Computed values

According to rVV10, C8H4Cl2N2 (space group C2/c) (at 2 GPa) has a mean atomic volume of 10.7 Å³ per atom. Measurements on C8H4Cl2N2 (C2/c) at ambient pressure find a volume of 12.25 Å³/atom (120 K, diffraction).
At the r²SCAN level, intermetallic Ru2FeNiAl4 (space group P4mm, no. 99) shows a mean atomic volume of 12.8 Å³ per atom.
At the PBEsol level, Cs2CdPH (space group P21/m) shows a mean atomic volume of 31.6 Å³ per atom.
According to r²SCAN, NiAsO2 (space group P1) (no spin) has a mean atomic volume of 12.6 Å³ per atom.
According to MACE-MPA-0 (machine-learned potential), sodium zinc tin selenide (Na2ZnSnSe4) (space group I-42m, no. 121) (pressurized to 4 GPa) has a mean atomic volume of 22.6 Å³ per atom.
According to r²SCAN, magnesium lead tin telluride (MgPb3SnTe5) (space group R-3m, no. 166) (ordering with R3m symmetry, 14% of pairs unlike) has a mean atomic volume of 32.7 Å³ per atom.
According to HSE06, 8H-SiC (space group P63mc) has a mean atomic volume of 10.3 Å³ per atom. When it is measured, the volume is 10.34 Å³/atom (8-layer polytype, diffraction).
At the PBEsol level, calcium yttrium iron oxide (CaYFe2O5) (space group P4/mmm, no. 123) shows a mean atomic volume of 11.1 Å³ per atom.
According to PBEsol, BaCuO2 (space group Cmmm) (-0.8% uniaxial strain along [010]) has a mean atomic volume of 14.8 Å³ per atom.
At the r²SCAN level, intermetallic TaMn2Ga (space group P4/mmm, no. 123) ((001) plane strained biaxially by +3.6%) (remark: doubtful) shows a mean atomic volume of 14.5 Å³ per atom.
At the HSE06 level, Rb2Na2AuBr2Cl (space group P2/m, no. 10) shows a mean atomic volume of 35.0 Å³ per atom.
According to HSE06, SrRh2S6 (space group P-31m) has a mean atomic volume of 19.7 Å³ per atom.
At the PBEsol level, lithium zinc tin sulfide (Li2ZnSnS4) (space group P-42c, no. 112) shows a mean atomic volume of 20.9 Å³ per atom.
According to r2SCAN+D3(BJ), ordered In0.5Ga0.5Te0.5S0.5 (space group Pm, no. 6) (ordering with Pm symmetry, 0% of pairs unlike) has a mean atomic volume of 28.6 Å³ per atom.
According to r2SCAN+rVV10, Ge2BiO3 (space group C2/m, no. 12) has a mean atomic volume of 16.8 Å³ per atom.
According to HSE06, InGaAl2BSb5 (space group Cm, no. 8) has a mean atomic volume of 27.7 Å³ per atom.